Computed values

| Crystal | Symmetry | System | experiment | Theory | Theoretical band gap [eV] |
|---|---|---|---|---|---|
| WMoTe₄ | - | atomically thin sheet, ε = +2% along the shortest lattice translation, zero transverse strain | - | DFT (PBEsol) | 0.00 |
| hexagonal boron nitride | - | - | band gap 6.4 eV (hexagonal, approximate) | PBE0 | 5.57 |
| AuNiSeTe | R3m | at 12 GPa | - | PW91 | 0.00 |
| molybdenum trisulfide (MoS₃) | - | atomically thin sheet | - | HSE06 hybrid DFT | 1.05 |
| tetragonal lanthanum oxychloride | P4/nmm | +3% (001) biaxial strain | - | GW (G₀W₀@PBE) | 6.75 |
| trigonal lanthanum yttrium oxide (LaYO₃) | P3̄m1 | (0001) plane strained biaxially by +3%, remaining dimensions unchanged | - | PBE0@PBE | 6.44 |
| Nd2O2Se | P-3m1 | -2% biaxial strain in the (0001) plane | - | DFT (PBE) | 0.00 |
| BiSb3S6 | - | sheet | - | HSE06@PBE | 1.25 |
| triclinic HfGeZr₂O₈ | P1 | +0.75% axial strain in the [100] direction | - | WC | 3.80 |
| Pb2ZrTiO6 | Pmm2 | +1% biaxial strain in the (010) plane | - | DFT (PBE) | 2.35 |
| hexagonal MoSSe | P6̄m2 | -1.5% axial strain in the [112̄0] direction | MoSSe (Janus 1H monolayer, P3m1): optical gap 1.75 eV (monolayer, 77 K, photoluminescence) | r²SCAN+rVV10 | 0.84 |
| orthorhombic RuVO₄ | Cmmm | - | - | TPSS | 0.00 |